First-principles data

According to PBE, Li7Mg (space group No. 187) has a bulk modulus K of 17 GPa.
Experiment gives MoB2 (P6/mmm) a bulk modulus of 317 GPa (powder, synchrotron XRD in a diamond anvil cell to 32.1 GPa). At the PBEsol level, alpha-molybdenum diboride (space group No. 191) shows a bulk modulus K of 321 GPa.
At the PBEsol level, CuPt-ordered In0.5Al0.5P (space group No. 160) shows a bulk modulus K of 76 GPa.
At the LDA level, HfPd2Ga (space group Fm-3m) shows a bulk modulus K of 189 GPa.
Experimentally, YSb (Fm-3m) has a bulk modulus of 66 GPa (NaCl type). According to PBEsol, rock-salt yttrium antimonide (space group No. 225) has a bulk modulus K of 65 GPa.
According to PET-MAD-S 1.6 (machine-learned potential), C2SiTi (space group No. 156) has a bulk modulus K of 188 GPa.
At the LDA level, K2Mg2SbP (space group Imma) shows a bulk modulus K of 30 GPa.
At the MACE-MPA-0 (machine-learned potential) level, CHfNTi (space group No. 156) shows a bulk modulus K of 231 GPa.
At the PW91 level, B2 RuGa (space group Pm-3m) shows a bulk modulus K of 203 GPa.
According to PBEsol, AgPdSn2 (space group No. 164) has a bulk modulus K of 93 GPa.
According to LDA, K2S (space group Fm-3m) has a bulk modulus K of 24 GPa.
In the lab, LaB6 (Pm-3m) shows a bulk modulus of 173 GPa (CaB6 type). At the PBEsol level, lanthanum hexaboride (LaB6) (space group No. 221) shows a bulk modulus K of 181 GPa.
According to PBEsol, ordered Al0.5Ga0.5N (space group No. 166) has a bulk modulus K of 249 GPa.
According to EAM (force field), TiTaMo2 (space group Fm-3m) has a bulk modulus K of 204 GPa.
According to PBEsol, PbSe2Sn (space group No. 123) has a bulk modulus K of 56 GPa.
At the PBEsol level, MgCuSn (space group F-43m) shows a bulk modulus K of 72 GPa.
Experimentally, unstrained AlSb (F-43m) has a bulk modulus of 56 GPa. According to PBEsol, AlSb (space group F-43m) (+1.5% uniaxial strain along [111]) has a bulk modulus K of 52 GPa.
According to PBEsol, magnesium germanium nitride (MgGeN2) (space group No. 156) (ε_biax = -0.75% in the (0001) plane) has a bulk modulus K of 144 GPa.
In experiments on LiBr (Fm-3m) at ambient pressure, the bulk modulus is 23.5 GPa (ultrasonic). According to PBEsol, rock-salt LiBr (space group Fm-3m) (at 10 GPa) has a bulk modulus K of 69 GPa.
According to PBEsol, half-Heusler GePtTi (space group No. 216) has a bulk modulus K of 168 GPa.
According to PBEsol, AgAlCo2 (space group No. 123) has a bulk modulus K of 173 GPa.
According to PET-OMAD-S (machine-learned potential), PbSnTe2 (space group No. 123) has a bulk modulus K of 43 GPa.
According to PBEsol, Ti2RuAl (space group P4/mmm) has a bulk modulus K of 161 GPa.
At the PET-MAD-S 1.6 (machine-learned potential) level, AlB2-type niobium diboride shows a bulk modulus K of 198 GPa.
At the PBEsol level, full-Heusler Ga2IrLi shows a bulk modulus K of 140 GPa.
At the PBEsol level, ordered VTa0.5Nb0.5C2 (space group No. 123) shows a bulk modulus K of 322 GPa.
According to PET-OMat-S (machine-learned potential), rubidium dichloroiodide (RbICl2) (space group No. 166) has a bulk modulus K of 9 GPa.
According to PBEsol, antifluorite K2Se (space group Fm-3m) has a bulk modulus K of 17 GPa.
According to PBEsol, ordered Mg0.25Cd0.75Te (space group No. 8) has a bulk modulus K of 40 GPa.
According to PBEsol, SrCd2As2 (space group P-3m1) has a bulk modulus K of 53 GPa.
According to PBEsol, InAl2SbAs2 (space group I-4m2) has a bulk modulus K of 60 GPa.
As measured, AgInTe2 (I-42d) has a bulk modulus of 34.01 GPa (powder). At the PBEsol level, chalcopyrite silver indium telluride shows a bulk modulus K of 44 GPa.